When La2CoMnO6 [P21/c, no. 14] is calculated with DFT-HSE06, the magnetic moment is 0.60 Bohr magnetons per atom. Measurements on it find a saturation moment per atom of 0.568 μB (powder, 5 K, vibrating-sample magnetometry at 5 T).
When K3Ba70(BO3)24P23 [P-3m1, no. 164] is calculated with DFT-HSE06, the calculated band gap is 1.54 eV.
When CaBi12BeTe21 [R3] is calculated with vdW-DF-cx, the D_calc is 7.47 g cm⁻³, the signed distance to the hull of all other phases (positive above) is 55 meV/atom and the Fermi-level density of states is 0.47 per eV per atom.
When NiAs-type BaO [P63/mmc] is calculated with r²SCAN0, the enthalpy of formation is -2.73 eV/atom. In the lab, BaO (Fm-3m) shows a formation enthalpy of -548 kJ/mol (298.15 K).
When BaPd3Al2 [P6/mmm, no. 191] is calculated with DFT-r2SCAN, the rigidity modulus is 42 GPa and the Young's modulus E is 111 GPa.
We ran DFT-r2SCAN on KNi5InN2 [P4/mmm, no. 123] and found that its D_calc is 6.19 g cm⁻³, its signed distance to the hull of all other phases (positive above) is 62 meV/atom, its atomization energy per atom is 4.07 eV/atom and its Fermi-level density of states is 0.54 per eV per atom.
When Fe2CoGe [Cmcm, no. 63] is calculated with DFT-r2SCAN, the bulk modulus B is 142 GPa.
When Rh5AgSn2 [I41/amd, no. 141] is calculated with DFT-r2SCAN, the rigidity modulus is 71 GPa and the Young's modulus E is 189 GPa.